Computed values

## Sr2TiSnO6 [I4/m]
PBEsol results
lattice constant a: 5.575 Å
cell parameter along the c axis: 8.024 Å
ρ: 5.831 g/cm³
mean nearest-neighbor separation: 2.087 Å
shortest nearest-neighbor distance: 1.950 Å

## InAl5N6 [Cm]
PBEsol results
lattice constant a: 16.59 Å
cell parameter along the b axis: 3.169 Å
cell parameter along the c axis: 5.119 Å

## 2H delafossite copper indium oxide, Pb at the In position (PbIn), site fraction 1/8
PBEsol results
lattice constant a: 3.344 Å
cell parameter along the c axis: 11.58 Å
doped-site bond distance d_avg, averaged over the 6 nearest neighbours: 2.333 Å
relative change in volume per atom: 2.438 %

## GeSi5 [Imm2, #44]
PBEsol results
lattice constant a: 3.876 Å
cell parameter along the b axis: 11.62 Å
cell parameter along the c axis: 5.475 Å

## GaIn3Sb4 [Amm2, #38]
PBEsol results
lattice constant a: 4.535 Å
cell parameter along the b axis: 9.103 Å
cell parameter along the c axis: 12.84 Å
ρ: 5.647 g/cm³
mean nearest-neighbor separation: 2.740 Å
mean bond length at the Sb site for 4-fold coordination: 2.783 Å

## orthorhombic GeS [Pnma]
rev-vdW-DF2 results
lattice constant a: 10.62 Å
cell parameter along the b axis: 3.687 Å
cell parameter along the c axis: 4.293 Å
ρ: 4.137 g/cm³
mean nearest-neighbor separation: 2.459 Å
average spacing between neighboring layers: 5.310 Å
expt.: a = 10.494, b = 3.642, c = 4.305 Å (orthorhombic layered, single crystal, 300 K, single-crystal XRD, on the paper's own axes), density = 4.24 g/cm³ (single crystal, 298 K)

## 2H-aluminium phosphide
PBEsol results
lattice constant a: 3.861 Å
cell parameter along the c axis: 6.339 Å
ρ: 2.352 g/cm³
mean nearest-neighbor separation: 2.366 Å
shortest nearest-neighbor distance: 2.366 Å
expt.: AlP (cubic, F-43m): density = 2.4 g/cm³ (300 K)

## β-Mn2V2O7 [C2/m]
PBE results
lattice constant a: 6.429 Å
cell parameter along the b axis: 8.757 Å
cell parameter along the c axis: 5.057 Å
ρ: 3.867 g/cm³
mean nearest-neighbor separation: 1.805 Å
lattice parameter β (conventional cell): 102.4 degrees
expt.: a = 6.71, b = 8.726, c = 4.97 Å (on the paper's own axes), density = 3.79 g/cm³ (thortveitite type, pycnometry)

## Cr3Fe4 [C2/m]
PBEsol results
lattice constant a: 8.365 Å
cell parameter along the b axis: 3.988 Å
cell parameter along the c axis: 4.640 Å
ρ: 8.206 g/cm³
mean nearest-neighbor separation: 2.383 Å
lattice parameter β (conventional cell): 97.29 degrees

## AlCHfNb [P-3m1, #164], Zr at the Hf position (ZrHf), site fraction 1/8
PBEsol results
lattice constant a: 3.174 Å
cell parameter along the c axis: 14.07 Å
doped-site bond distance d_avg, averaged over the 3 nearest neighbours: 2.248 Å
relative change in volume per atom: 0.228 %

## RuB2-type osmium diboride, C at the B position (CB), 25% C substitution
r2SCAN results
lattice constant a: 2.815 Å
cell parameter along the b axis: 4.814 Å
cell parameter along the c axis: 4.214 Å
doped-site bond distance d_avg, averaged over the 3 nearest neighbours: 1.595 Å
relative change in volume per atom: -0.427 %

## In5AlAs2Sb4 [P3m1], S substituting for Sb (site 3 of 4), 1 in 16
PBE results
lattice constant a: 4.530 Å
cell parameter along the c axis: 22.15 Å
doped-site bond distance d_avg, averaged over the 4 nearest neighbours: 2.740 Å
relative change in volume per atom: -0.765 %

## Ge3Si [R3m, #160], Sb at the Si position (SbSi), site fraction 1/7
PBEsol results
lattice constant a: 4.016 Å
cell parameter along the c axis: 19.62 Å
doped-site bond distance d_avg, averaged over the 4 nearest neighbours: 2.652 Å
relative change in volume per atom: 3.003 %

## Ge2SeSnTe2 [P3m1, #156]
r2SCAN results
lattice constant a: 4.194 Å
cell parameter along the c axis: 11.11 Å

## Ga3Al3P2N4 [Cm]
PBEsol results
lattice constant a: 5.814 Å
cell parameter along the b axis: 10.17 Å
cell parameter along the c axis: 5.444 Å

## Ge7Si4Sn [P3m1, #156], Al at the Si position (AlSi) (next to 1 Si and 3 Sn), site fraction 1/12
r2SCAN results
lattice constant a: 3.979 Å
cell parameter along the c axis: 19.97 Å
doped-site bond distance d_avg, averaged over the 4 nearest neighbours: 2.536 Å
relative change in volume per atom: 0.354 %

## Al2N5Sc2Y [R3m, #160], C at the N position (CN) (site 5 of 5), site fraction 1/20
r2SCAN results
lattice constant a: 3.145 Å
cell parameter along the c axis: 38.02 Å
doped-site bond distance d_avg, averaged over the 6 nearest neighbours: 2.195 Å
relative change in volume per atom: 0.699 %

## Hf2V2CN3 [C2/m]
PBEsol results
lattice constant a: 10.21 Å
cell parameter along the b axis: 3.073 Å
cell parameter along the c axis: 5.268 Å
ρ: 10.44 g/cm³
mean nearest-neighbor separation: 2.068 Å
lattice parameter β (conventional cell): 99.11 degrees

## MoO6RuSr2 [I4/m, #87]
PBE results
lattice constant a: 5.597 Å
cell parameter along the c axis: 7.980 Å
ρ: 6.221 g/cm³
mean nearest-neighbor separation: 2.093 Å
shortest nearest-neighbor distance: 1.947 Å

## antifluorite lithia
PBEsol results
lattice constant a: 4.582 Å
expt.: a = 4.628 Å (antifluorite)

## titania (TiO2) [P6222, #180], Al at the Ti position (AlTi), site fraction 1/9
PBEsol results
lattice constant a: 5.691 Å
cell parameter along the c axis: 6.244 Å
doped-site bond distance d_avg, averaged over the 4 nearest neighbours: 1.754 Å
relative change in volume per atom: -1.022 %

## titanium trisulfide (TiS3) [P21/m, #11], N at the S position (NS) (site 2 of 3), site fraction 1/24
r²SCAN+D3(BJ) results
lattice constant a: 4.997 Å
cell parameter along the b axis: 3.372 Å
cell parameter along the c axis: 8.784 Å
doped-site bond distance d_avg, averaged over the 4 nearest neighbours: 2.332 Å
relative change in volume per atom: -0.354 %

## corundum-type Ti2O3 [R-3c]
PBE results
lattice constant a: 5.100 Å
cell parameter along the c axis: 14.01 Å
ρ: 4.538 g/cm³
mean nearest-neighbor separation: 2.021 Å
shortest nearest-neighbor distance: 2.021 Å
expt.: a = 5.149, c = 13.642 Å (corundum, 298 K), density = 4.6 g/cm³ (trigonal)

## Ga2SeTe [P3m1, #156]
PBE+D3(BJ) results
lattice constant a: 3.937 Å
cell parameter along the c axis: 32.40 Å